Computed values

InAs, (110) film, about 13 Å thick by r2SCAN+D3(BJ)-ATM → ionization energy 5.11 eV
monoclinic Hf3S4Se2 [Cm], isolated sheet, 1-layer-thick film by PBE+D3(BJ) → ionization energy 5.87 eV
hexagonal GaTe [P6_3/mmc], isolated sheet, layer count 2 by PBE+D3 → ionization energy 4.87 eV [measured: GaTe (C2/m): ionisation energy = 4.95 eV]
rhombohedral Cd4SSeTe2 [R3m], (11-20) surface, t_film = 8.8 Å by r2SCAN → ionization energy 5.77 eV
rhombohedral Y2GeI2 [R-3m], isolated sheet, 1-layer-thick film by r2SCAN+rVV10 → ionization energy 4.74 eV
tetragonal InGaAl2N4 [I-4], (100) surface, t_film = 4.5 Å by r2SCAN → ionization energy 4.60 eV
tetragonal SnGeO4 [I-4m2], (100) surface, t_film = 7.8 Å by PBEsol → ionization energy 6.79 eV
trigonal Hg3S2Te [P3m1], (11-20) surface, t_film = 8.8 Å by SCAN → ionization energy 5.44 eV
As2Se3, isolated sheet by r2SCAN → ionization energy 5.72 eV
Al2AsSb [P3m1], (11-20) surface, 6.3 Å film by PBE → ionization energy 5.09 eV
karrooite (MgTi2O5), (001) surface, t_film = 10.1 Å by vdW-DF2 → ionization energy 6.23 eV
Bi2Te2Se, neutral Bi-on-Te antisite defect in a sheet, supercell of 35 atoms at an in-plane biaxial strain of -1% by HSE06 (remark: doubtful) → ionization energy 5.63 eV
CdHgTe2, slab cut parallel to the (11-20) plane, ~9 Å slab cut parallel to {110} of the cubic parent structure, with Se occupying the outermost Te sites by HSE06 → ionization energy 5.78 eV
trigonal PbZnSSe [P3m1], (11-20) surface, t_film = 5.9 Å by PBEsol (remark: doubtful: the cells may differ in a second way, such as a distortion that only some of them made, so their differences needn't come from the stated change) → ionization energy 5.23 eV
rock-salt NaCl, (110) surface, t_film = 12.1 Å by MS2 → ionization energy 6.52 eV [measured: NaCl (Fm-3m): ionisation energy = 9 eV]
BiSb3O4Br4, isolated sheet by LDA (remark: doubtful) → ionization energy 6.89 eV
α-GeSe, isolated sheet, layer count 3 by HSE06@PBE → ionization energy 4.77 eV [measured: GeSe (orthorhombic layered, Pnma): ionisation energy = 5.48 eV (XPS)]
As2SeS2, isolated sheet by HSE06 → ionization energy 6.37 eV
rhombohedral CdMgO2 [R-3m], (10-10) surface, t_film = 5.4 Å by PBEsol → ionization energy 4.12 eV
trigonal SnGe [P3m1], (11-20) surface, hydrogen-terminated film, 4.3 Å thick by r2SCAN → ionization energy 5.08 eV
rock-salt LiCl [Fm-3m], (110) surface, t_film = 9.0 Å by MS2 → ionization energy 6.85 eV
CdI2-type HfSe2, isolated sheet, layer count 4 by r2SCAN → ionization energy 5.78 eV
1T-PtSSe, isolated sheet, layer count 2 by LDA (remark: doubtful) → ionization energy 5.78 eV
triclinic CuZn2As2O8 [P-1], (001) surface, t_film = 18.8 Å by PBEsol0 → ionization energy 9.29 eV
MgCdZnO3 [P3m1], (11-20) surface, 8.4 Å film by PBE → ionization energy 5.56 eV
monoclinic SbAsO4 [P2_1/m], isolated sheet, 1-layer-thick film by r2SCAN+rVV10 → ionization energy 6.98 eV
trigonal InAlN2 [P3m1], (11-20) surface, t_film = 6.7 Å by HSE06 → ionization energy 6.09 eV
hexagonal LaCl3 [P63/m], (10-10) surface, 13.2 Å film by PBEsol → ionization energy 7.68 eV
Ga6TeSe5, neutral missing Ga atom (next to 1 Ga, 2 Se and 1 Te) in a sheet, calculated in a cell of 36 atoms by PBEsol → ionization energy 5.45 eV
monoclinic CrPS4 [C2/m], isolated sheet, layer count 2 by HSE03 → ionization energy 6.48 eV
Nb2SeS3Br4 [Cm], sheet, 3 layers by r2SCAN+D3(BJ) → ionization energy 5.74 eV
TlI, slab cut parallel to the (110) plane, ≈15 Å thick, Tl → K substitution at the outermost Tl sites by LDA → ionization energy 4.95 eV